DFT results

With optPBE-vdW, we obtain for InGaNSb (Pmn2₁) a N(E) within ~0.2 eV of EF of 0.182 states/eV per atom.

Calculations on Ti₂Si₃ (Fdd2) with r²SCAN yield a formation energy from the elements of -0.5 eV atom⁻¹.

Calculations on Ti₃Ta₂NbFe₃Ru₃ (Cmm2) with r²SCAN yield a N(E) within ~0.4 eV of EF of 0.581 states/eV per atom, a spin polarisation of the electronic states near the Fermi level of 43.11 % and a maximum atom-resolved spin moment of 1.728 μ_B.

With PET-OMAD-S (machine-learned potential), we obtain for marcasite FeS₂ (Pnnm) (at p = 2 GPa) a bulk modulus K of 170 GPa. As measured, FeS2 (Pnnm) has a bulk modulus of 146.5 GPa (powder, high-pressure X-ray diffraction).

Calculations on HfTaW₄ (Cmmm) with optB86b-vdW yield a N(E) within ~0.2 eV of EF of 0.613 states/eV per atom.

Calculations on SrZnGeS₄ (I4̄) with mBEEF yield a mean atomic volume of 25 Å^3/atom.

With HSE, we obtain for HfMoSn₂S₈ (C2/m) a calculated E_gap of 0.0 eV.

With r²SCAN, we obtain for MoAs2 (C2/m) (+4.5% uniaxial strain along [001]) a calculated E_gap of 0.0 eV. When unstrained MoAs2 (C2/m) is measured, the band gap is 0 eV (a metal, no gap).

Calculations on VGeO₄ (I4̄) (uniaxial ε_[001] = -3%, ε⊥ = 0) with r²SCAN yield a maximum atom-resolved spin moment of 0.796 μ_B, a strain energy per atom of 2.755 meV atom⁻¹ and a σ_uniaxial (tensile > 0) of -1.623 GPa.

Calculations on In2BN2As (P3m1) with r²SCAN yield a lowest zone-center optical phonon frequency (negative if imaginary) of -277.6 cm⁻¹.

With r²SCAN, we obtain for Cu₃PtNi₂ (P3m1) a N(E) within ~0.2 eV of EF of 0.630 states/eV per atom, a spin polarisation of the electronic states near the Fermi level of -51.17 % and a maximum atom-resolved spin moment of 0.791 μ_B.

Calculations on LaYTa₂O₈ (P2) with HSE06+BSE (remark: doubtful) yield an exciton binding energy (lowest direct state) of 1.012 eV and a real part of the complex refractive index at 589 nm with excitonic effects of 2.177.

Calculations on NbTiSi (P6̄2m) with HISS yield a calculated E_gap of 0.0 eV.

With LDA (VWN), we obtain for NiCu₃In₂ (P3̄m1) a N(E) within ~0.2 eV of EF of 0.307 states/eV per atom.

Calculations on KAgAcScSe4 (P2/m) with optB86b-vdW yield an effective mass of electrons of 0.55 mₑ.

Calculations on AlB₄N₅ (R3m) with r²SCAN yield an effective mass of electrons of 0.48 mₑ.

With r²SCAN, we obtain for Ta₄Ni₅Ir₃ (C2/m) a formation energy from the elements of -0.3 eV atom⁻¹.

Calculations on YCuZn (Cmcm) (lattice parameters set to YPdZn values) with r²SCAN yield a dimensionless electron–phonon coupling λel-ph of 0.613 and an electronic MFP λe (T = 300 K) of 4.493 nm.

With rVV10, we obtain for ZrSn₂S₃Se₃ (P3m1) a mean atomic volume of 25 Å^3/atom.

Calculations on Sr2MnO2Cl2 (I4/mmm) with r2SCAN-L yield a calculated E_gap of 0.0 eV.

Calculations on 2H delafossite CuGaO₂ with r²SCAN yield a highest zone-center phonon frequency of the computed cell of 769.7 cm⁻¹.

With GGA-PBEsol, we obtain for Ni2CuIn (P4/mmm) (on the lattice of Pd2CuIn) a mean ρ0 × λ over crystal directions of 17.89 10⁻¹⁶ Ω m², an ab-plane ρ × λ of 23.17 10⁻¹⁶ Ω m² and a c-axis resistivity–mean free path product of 12.29 10⁻¹⁶ Ω m².

Calculations on Cs₂MgPbTe₄ (I4̄2m) with PBEsol+D3 yield a formation energy from the elements of -0.8 eV atom⁻¹.

With HSEsol, we obtain for FrCs₃Cl₄ (Cmmm) a lowest zone-center optical phonon frequency (negative if imaginary) of 27.83 cm⁻¹.

With revPBE0, we obtain for Ta₂O₅ (Cmmm) (strained +5.4% in shear between [100] and [010]) a calculated E_gap of 4.6 eV. In experiments on unstrained Ta2O5 (phase not stated), the band gap is 3.9 eV.

Calculations on HfIrPtNi (Pmmm) with MACE-MPA-0 (machine-learned potential) yield a Voigt–Reuss–Hill shear modulus of 120.5 GPa, a polycrystalline Young's modulus (Hill) of 309.1 GPa, a ν (Hill average) of 0.282, a speed of sound (longitudinal, polycrystalline) of 4.802 km s⁻¹, a polycrystalline transverse sound velocity of 2.645 km s⁻¹ and a ΘD (elastic) of 355.5 K.

Calculations on CdSnSe2 (P4/mmm) with BEEF-vdW (remark: doubtful) yield an average band velocity magnitude at EF of 6.805 10⁵ m/s.

Calculations on TaNiSi₄ (R3̄m) with PET-OMAD-S (machine-learned potential) (remark: without LO-TO splitting) yield a highest-frequency Γ mode without LO–TO splitting of 399 cm⁻¹.

Calculations on SnGe₃S₈ (P1) with r²SCAN yield a ρ of 3.273 g/cm3, a mean NN distance of 2.235 Å, a lattice constant a of 6.045 Å, a lattice parameter b of 6.162 Å, a unit-cell edge length c of 8.077 Å and a mean separation ⟨d⟩ between tin and its 4 closest neighbors of 2.417 Å.

With r²SCAN, we obtain for InFeCl6 (P-1) a formation energy from the elements of -1.2 eV atom⁻¹.

Calculations on Ga₂AlIn₂Sb₅ (R3m) with MACE-MPA-0 (machine-learned potential) yield a mean atomic volume of 32 Å^3/atom.

Calculations on Pb2CGe (R3m) with PET-OMAD-S (machine-learned potential) yield a c44 of 21.46 GPa, a ν (Hill average) of 0.334, a speed of sound (longitudinal, polycrystalline) of 3.085 km s⁻¹, a polycrystalline transverse sound velocity of 1.541 km s⁻¹ and a ΘD (elastic) of 177.3 K.